Simulation summary

- SmTm (Fd-3m): PBEsol, Reuss's bound at 300 K Reuss bulk modulus at 300 K by PBEsol 41 GPa
- KRh2B2 (I4/mmm): phonons alone in PBEsol, at 300 K mean free path of electrons at 300 K 10.7 nm
- Zn2TeS (I-42d): DFT (r2SCAN) static dielectric constant 10.0
- rhombohedral ZnCl2 (R-3m, #166): hybrid DFT (HSE06) computed least direct gap 5.97 eV
- hcp TcH: PBEsol with the coupling to phonons Sommerfeld coefficient γ 2.21 mJ/(mol K²)
- t-SnBaF4: DFT (r2SCAN) electronic permittivity 3.10
- rhombohedral YOBr (R-3m, #166): r²SCAN+rVV10 exfoliation energy 13.9 meV/Å²
- hexagonal In2CaP2 (P63/mmc, #194): DFT (r2SCAN) electronic permittivity 10.11
- RbNbS2 (R3m): hybrid DFT (HSE06) computed least direct gap 1.53 eV
- orthorhombic InBr (Cmcm, #63): DFT (r2SCAN) computed band gap 1.28 eV; vs experiment: band gap 2.13 eV (an indirect exciton gap, at 2 K, by wavelength-modulated absorption, on a single crystal)
- Hg2BeI2Br4 (C222): rev-vdW-DF2 formation energy -0.55 eV per atom
- orthorhombic InS (Pnnm, #58): DFT (r2SCAN) rise of pressure for each kelvin at fixed volume and 300 K by r2SCAN 0.40 MPa/K, thermal expansion along the least expanding axis at 300 K by r2SCAN -2.9 10⁻⁶/K